Computed values

formula	space group	case	theory	remark	result	measured
AgGaSe4Zn2	#121	-	ensemble Monte Carlo (on r²SCAN's valleys corrected by HSE06)	-	relative decrease in electron velocity between the peak-velocity field and twice that field 35 %; maximum electron drift velocity 1.83 10⁷ cm/s; E-field to attain 90% of max. electron velocity 17 kV/cm; electron drift mobility in the field direction from Monte Carlo simulation 1200 cm2/V·s; field strength at which the electron drift velocity v_d peaks 22 kV/cm; electron ⟨E⟩ at 100 kV/cm 1.064 eV	-
Tl2Cu2SnS4	Ibam	-	HSE06	-	calculated E_gap 1.04 eV	band gap 1.4 eV (powder)
FeO6SbSr (10-11) surface	#149	-	r²SCAN	may be polar	specific surface energy 1.15 J m-2	-
Ag2HgSnS4	I-42m	-	r²SCAN+rVV10	-	formation energy per atom -0.29 eV per atom	-
chlormanganokalite (Cl6K4Mn)	-	-	r²SCAN	-	formation energy per atom -2.09 eV per atom	-
Fe4Pd5	#139	double counting: fixed, bands: pbesol, kelvin: 600	PBEsol+DMFT at 600 K with a fixed double counting	-	resistivity change with the assumed scattering rate scaled by 0.1 7 %; DMFT-calculated S²/ρ in the PM phase at 600 K 0.3 μW/(cm K²); paramagnetic-state electron thermal conductivity at 600 K from dynamical mean-field theory 14.7 W/mK	-
Ag2BeGeS4 (100) surface	#82	-	r²SCAN	-	specific surface energy 0.60 J m-2	-
Ag2Rb2Zn	#166	-	r²SCAN	-	magnetic moment per atom 0.00 μB per atom	-